compound	symmetry	system	theory	cell volume per atom [Å³/atom]	experiment
monoclinic Hf$_2$S$_4$Se$_4$TaV	C2/m	-	r2SCAN+D3(BJ)	22.3	-
trigonal Ca$_2$F$_6$Mg	P$\bar{3}$1m	-	PET-MAD-S 1.6+D3(BJ) (machine-learned potential)	13.3	-
orthorhombic La$_2$Sc	Cmcm	-	DFT-HSE06	34.0	-
cubic BeS$_4$Zn$_3$	P$\bar{4}$3m	-	MACE-MPA-0+D3(BJ) (machine-learned potential)	18.0	-
ZrPdNiGe	F-43m	-	mBEEF	15.1	-
tetragonal Al$_6$AuLa	P4/mmm	-	DFT-r2SCAN	20.0	-
tetragonal Cd$_2$CuGaSe$_4$	I$\bar{4}$	-	OFR2	24.6	-
Ba3HfSn2O9	P-3m1	-	SevenNet-l3i5 (machine-learned potential)	14.7	-
Co7Al2	P-3m1	-	EAM (force field)	11.9	-
orthorhombic CSi	Imm2	-	PET-OMat-S+D3(BJ) (machine-learned potential)	11.2	CSi (R3m): volume 10.34 Å³/atom (diffraction)
rhombohedral GeORu$_2$	R3m	-	DFT-HSE06	13.1	-
orthorhombic PtSi	Pnma	-	r2SCAN-L	15.4	volume 14.79 Å³/atom (diffraction)
tetragonal CoFe$_2$Pt$_2$	I4mm	-	DFT-HSE06	13.6	-
tetragonal GeTa$_2$	I4/mcm	-	DFT-r2SCAN	16.8	-
chalcopyrite CdGeAs2	I-42d	-1.5% uniaxial strain along [110]	DFT-PBEsol	24.8	-
tetragonal CaO$_2$Zn	P4/mmm	-	DFT-PBEsol	12.1	-
rhombohedral AlGaP$_2$	R3m	-0.75% (0001) biaxial strain	DFT-HSE06	20.2	-
monoclinic ClF$_2$Na	C2/m	-	DFT-r2SCAN	16.1	-
rhombohedral CsNbO$_3$	R3m	-	DFT-r2SCAN	15.4	CsNbO3 (P21/c): volume 18.67 Å³/atom (diffraction)
rhombohedral CdInPSe	R3m	-	SG4	26.6	-
tetragonal BaClLuO$_2$	P4mm	-	DFT-r2SCAN	22.3	-
tetragonal BaLi$_2$P$_2$	I4/mmm	-	DFT (LDA)	18.8	-
hexagonal BiCa	P6$_3$/mmc	-	PET-OMat-S (machine-learned potential)	35.5	-
rhombohedral CNi$_3$	R$\bar{3}$c	-	DFT-HSE06	9.5	-